DFT results

Compound & Space group & Case & experimental value & Functional & Remark & Result \\
\hline
MgS$_{2}$ (11$\bar{2}$0) & R$\bar{3}$m & 15.9 Å slab & - & r2SCAN & - & E$_{vac}$ − E$_{CBM}$ 3.93 eV \\
Ga$_{4}$Sb$_{2}$AsP & P$\bar{4}$2m & - & - & LDA & - & cell volume per atom 24.2 Å³/atom \\
K$_{2}$SbNbO$_{6}$ & Pmm2 & Sr$_{\mathrm{K}}$, 1-in-8 replacement & - & r2SCAN & - & calculated largest gap near E$_{F}$ 1.082 eV; calculated energy of the lowest unoccupied state relative to the highest occupied state 0.000 eV \\
SnSiGe$_{2}$ & P$\bar{4}$m2 & neutral v$_{\mathrm{Si}}$, supercell of 32 atoms & - & WC & - & calculated energy of the lowest unoccupied state relative to the highest occupied state 0.000 eV \\
Li2CN2 & I4/mmm & - & - & PBE0@PBE & - & calculated lowest direct bandgap 5.572 eV \\
Ga$_{2}$SbP & P$\bar{4}$m2 & - & - & MACE-MPA-0 (machine-learned potential) & - & cell volume per atom 25.0 Å³/atom \\
TaMoS$_{4}$ & P$\bar{6}$m2 & neutral v$_{\mathrm{Ta}}$, vs. pure elements, 24 atoms/cell & - & LDA & doubtful: it includes the strain energy of another functional's geometry & defect formation energy 5.66 eV \\
Ga$_{2}$TeSe & P6$_{3}$mc & - & - & PBE+D3(BJ) & without LO-TO splitting & highest phonon wavenumber at q = 0 (without LO–TO splitting) 294 cm⁻¹ \\
defect stannite ZnIn$_{2}$Se$_{4}$ (101) & I$\bar{4}$2m & 15.7 Å slab & - & PBE+D3 & - & ionization potential 5.76 eV \\
Na3Cl2I & P-3m1 & - & - & PET-OMAD-S+D3(BJ) (machine-learned potential) & without LO-TO splitting & highest phonon wavenumber at q = 0 (without LO–TO splitting) 226 cm⁻¹ \\
SnPt2Se6 & R-3 & - & - & PBE+D3(BJ) & - & lattice parameter a 6.588 angstrom; lattice parameter c 15.50 angstrom \\
H$_{2}$FeSO$_{5}$ & C2/c & neutral v$_{\mathrm{O}}$ (3-fold site), supercell of 36 atoms & - & LAK & - & calculated energy of the lowest unoccupied state relative to the highest occupied state 0.309 eV \\
TiVCN & P4/mmm & neutral N vacancy, 32-atom cell, from the pure elements & - & PBEsol & - & defect formation energy 2.58 eV \\
HfZr$_{4}$N$_{5}$ & C2/m & C$_{\mathrm{N}}$ (site 2 of 3), 1-in-15 replacement & - & PBEsol & - & density of states within about 0.4 eV of the Fermi energy 0.306 states/eV per atom \\
Si2GeC & P63mc & B substituting for C, 1 in 8 & - & PBE & - & density of states within about 0.4 eV of the Fermi energy 0.154 states/eV per atom \\
cubic GaAs & - & - & volume 22.59 Å³/atom (diffraction) & r2SCAN & - & cell volume per atom 22.9 Å³/atom \\
Co$_{2}$ZrSi$_{2}$ (100) & I4/mmm & 3.7 Å slab & - & LDA & - & work function φ 4.86 eV \\
Ti$_{3}$O$_{5}$ (001) & Cmcm & 14.9 Å slab & - & MACE-MPA-0 (machine-learned potential) & - & E$_{surf}$ 0.85 J/m² \\
ZnO & F-43m & neutral Zn interstitial, 32-atom cell & - & PBE & - & maximum host-atom displacement 0.203 angstrom \\
AgPb (110) & Pm$\bar{3}$m & 7.8 Å slab & - & r2SCAN & - & work function φ 4.15 eV \\
2H-AgCoO$_{2}$ (11$\bar{2}$0) & - & 4.3 Å slab & - & HSEsol & - & ionization potential 5.72 eV \\
Hf2ZrS6 & C2/m & - & - & PBE+D3(BJ) & doubtful & CBM effective mass 0.57 m0 \\
BeBrCl & Ima2 & - & - & HSE06 & doubtful: it includes the strain energy of another functional's geometry & mixing energy relative to BeBr$_{2}$ and BeCl$_{2}$ in the Ibam structure 0.984 meV atom⁻¹ \\
AgSnTeSe & R3m & (11-20) surface, 8.4 Å film & - & WC & doubtful: it includes the strain energy of another functional's geometry & E$_{surf}$ 0.50 J/m² \\